Calculated properties

1. cubic magnesium monoxide (MgO) (Fm-3m): DFT-r2SCAN atomic volume 9.2 Å³ per atom [measured: volume 9.33 Å³/atom (diffraction)]
2. monoclinic B5C6N5 (Cm): r2SCAN+rVV10 shear modulus of elasticity 105 GPa, Young modulus 255 GPa
3. tetragonal Zr15Ag2Hg2Sn(100) (P42/m): r2SCAN+rVV10 surface energy 2.05 J/m^2
4. triclinic La3AcSi4O13 (P-1): DFT-r2SCAN volumetric mass density 5.44 g/cm3, decomposition energy (negative if stable) 58 meV/atom, cohesive energy 6.75 eV per atom
5. orthorhombic AcCdAsSe(010) (Pmmn): r2SCAN+rVV10 surface energy 0.76 J/m^2
6. orthorhombic Mg5N2Te2 (Pbam): HSE06 with spin-orbit coupling calculated bandgap energy 2.15 eV
7. cubic BaCl2 (Fm-3m): r2SCAN+rVV10 formation enthalpy -3.01 eV per atom [measured: BaCl2 (α, PbCl2 type, Pnma): formation enthalpy -859.4 kJ/mol (298 K)]
8. triclinic Cu29Se16 (P-1): DFT-r2SCAN volumetric mass density 6.35 g/cm3, decomposition energy (negative if stable) 27 meV/atom, cohesive energy 3.55 eV per atom, D(EF) 0.28 per eV per atom
9. triclinic Ga2Al5IrO12 (P-1): DFT-HSE06 calculated band-gap energy (incl. SOC) 3.20 eV, volumetric mass density 5.50 g/cm3, decomposition energy (negative if stable) 48 meV/atom
10. monoclinic AlWO4(210) (P21/c): r2SCAN+U surface energy 1.50 J/m^2
11. hexagonal YRh3(11-20) (P63/mmc): DFT-r2SCAN electron work function 3.89 eV
12. cubic silver pyrotungstate (Ag2W2O7) (Fd-3m): r2SCAN+U shear modulus of elasticity 109 GPa, Young modulus 273 GPa
13. orthorhombic NiRh3(010) (Pmmn): RPBE N adsorption energy (RPBE) -0.36 eV, O adsorption energy (RPBE) 0.50 eV, nitrogen adsorption energy minus oxygen adsorption energy calculated with the RPBE functional -0.86 eV
14. Pb4Mg2Nb3SbO20 (Amm2): DFT-r2SCAN net magnetic moment μ 0.00 Bohr magnetons per atom
15. orthorhombic diindium trioxide (In2O3) (Pnma): DFT-r2SCAN volumetric mass density 7.78 g/cm3, decomposition energy (negative if stable) 223 meV/atom, cohesive energy 4.29 eV per atom [measured: In2O3 (Ia-3): cohesive energy 4.49 eV per atom; In2O3 (phase not stated): density 7.179 g/cm³ (cubic)]
16. ErNi2B2 (C2/c): DFT-r2SCAN (remark: 4f moments left out) net magnetic moment μ 0.00 Bohr magnetons per atom